Computed values

Measurements on HfO2 (P21/c) find a volume of 11.53 Å³/atom (diffraction). At the PW91 level, HfO2 in P42/nmc shows a volume per atom of 11.3 Å³ per atom. At the r²SCAN level, Na2LiNi3O6 in P-1 (-4.5% biaxial strain in the (010) plane, other dimensions held) shows a calculated energy gap of 0.00 eV. According to PBE0@PBE, GaAl4As5 in Cm, monoclinic (-2% uniaxial deformation along [001]) has a calculated min. direct gap of 2.965 eV. According to r²SCAN, SrAl2TiO6 in R32 has a volume per atom of 10.1 Å³ per atom. According to PBE, Sn4S5SeTe2 in Cm, monoclinic (biaxial ε∥ = +3%, (010) plane) has an energy difference ΔE with respect to the unstrained lattice of 6.315 meV per atom and an average in-plane stress (tensile positive) of 1.076 GPa. According to PBE, WMoO6 in P4mm, tetragonal (at 1.5 gigapascals) (remark: doubtful) has a distance from tungsten to the closest atom in its first coordination shell of 1.765 Å. At the PET-OMAD-S (machine-learned potential) level, WReO6 in P4/mmm, tetragonal shows a bulk modulus B0 of 242 GPa. At the r²SCAN level, Fe2Pb2O7 in Ima2, orthorhombic shows a largest on-site spin moment of 4.000 μB. At the PBEsol level, TaW in R-3m (remark: doubtful: it includes the strain energy of another functional's geometry) shows an energy difference ΔE with respect to the Amm2 phase of 489.1 meV per atom. At the LDA level, Zn2SnGeO6 in R3 (+1% uniaxial strain along [0001]) shows an electron effective mass of 0.22 m₀. At the PET-MAD-S 1.6+D3(BJ) (machine-learned potential) level, ZrSnS4 in P2/m, monoclinic shows an arithmetic mean of the Voigt and Reuss shear moduli of 21.67 GPa and an isotropic Young's modulus in the Voigt–Reuss–Hill (VRH) scheme of 53.98 GPa. At the PBEsol level, HfSn3O6 in P4/mmm, tetragonal shows an electron effective mass of 0.25 m₀. At the PBE+U level, Na2ZnCoF7 in Ima2, orthorhombic shows a total magnetic moment per atom of 0.00 Bohr magnetons per atom. According to rVV10, GeBi2Sb2Se7 in P3m1, trigonal (biaxial ε∥ = +1%, (0001) plane) has a strain perpendicular to the (0001) plane of -1.073 %. According to PBE+D3(BJ), Zr2SSeTe2 in P3m1, trigonal (+2% uniaxial deformation along [1-100]) has an a of 3.787 Å, a unit cell dimension c of 12.88 Å, a density ρ of 5.771 g/cm³, a mean distance to the closest neighbouring atom of 2.723 Å, a distance from sulfur to the closest atom in its first coordination shell of 2.554 Å and a maximum first-shell bond length around sulfur of 2.562 Å. According to PBEsol, InCu7O4 in P2/m, monoclinic (at 4 gigapascals) has a maximum first-shell bond length around oxygen of 1.853 Å and a change in cell volume of -5.143 %. At the r²SCAN+rVV10 level, Pt3Ni2Ge2Si3 in Cmmm shows an electronic density of states near the Fermi level (within about 0.2 eV) of 0.373 states/eV per atom. According to PET-OMAD-S (machine-learned potential), PdAuPb8 in C222, orthorhombic has a volume per atom of 27.8 Å³ per atom. According to r²SCAN, BaPbO3 in Imma, orthorhombic (-0.5% uniaxial deformation along [100]) has a maximum first-shell bond length around lead of 2.178 Å and a mean lateral strain ε_lat of 0.128 %. At the r²SCAN level, Mg4TiSiO8 in P3m1 shows a volume per atom of 10.8 Å³ per atom. At the PET-OMAD-S (machine-learned potential) level, YSc6InN8 in Cmmm, orthorhombic (biaxial ε∥ = +1.5%, (001) plane) shows an energy difference ΔE with respect to the unstrained lattice of 6.866 meV per atom and an average in-plane stress (tensile positive) of 6.155 GPa. According to SevenNet-0 (machine-learned potential), TaNbO4 in Cmmm, orthorhombic has a volume per atom of 12.1 Å³ per atom. According to PBEsol, InBN2 in P3m1, trigonal has a hole effective mass mh* harmonically averaged over directions of 0.377 m₀. According to r²SCAN, Ga2AlAs2Sb in P3m1, trigonal (+1.5% uniaxial deformation along [11-20]) has a volume per atom of 25.0 Å³ per atom. At the PBE level, Ba2TiSnO6 in P4/mmm (+3% uniaxial strain along [001]) shows an energy difference ΔE with respect to the unstrained lattice of 7.259 meV per atom and a σ_uniaxial (tensile > 0) of 5.483 GPa. According to optB88-vdW, SnPtS4 in C2/m, monoclinic has a formation energy of -0.55 eV per atom. According to MEAM (force field), CoCu3 in Cmmm, orthorhombic (+3% uniaxial deformation along [100]) has a volume per atom of 11.9 Å³ per atom. According to PET-OMat-S (machine-learned potential), CoCuBC in Amm2 has an arithmetic mean of the Voigt and Reuss shear moduli of 59.75 GPa, an isotropic Young's modulus in the Voigt–Reuss–Hill (VRH) scheme of 163.4 GPa, a Hill-averaged Poisson ratio of 0.367, a polycrystalline longitudinal sound velocity of 6.263 km/s, a transverse sound velocity vt of the polycrystalline aggregate of 2.870 km/s and a Debye characteristic temperature from elastic data of 475.3 K. According to LDA, Ir11Ni in P-6m2, hexagonal (-1.2% uniaxial deformation along [1-100]) has an electronic density of states near the Fermi level (within about 0.4 eV) of 1.285 states/eV per atom. According to PBE, Cu4Zn4AsP3 in P-43m has an electronic density of states near the Fermi level (within about 0.4 eV) of 0.090 states/eV per atom. At the PBE level, gamma′-Pt3Al shows an electronic density of states near the Fermi level (within about 0.2 eV) of 0.713 states/eV per atom, a mean carrier speed at the Fermi energy of 3.747 10⁵ m/s, an arithmetic mean of the Voigt and Reuss shear moduli of 90.36 GPa, an isotropic Young's modulus in the Voigt–Reuss–Hill (VRH) scheme of 238.8 GPa, a c11 of 311.6 GPa and a c12 of 177.9 GPa. According to PBEsol, Al3P2As in P3m1 has a volume per atom of 21.3 Å³ per atom.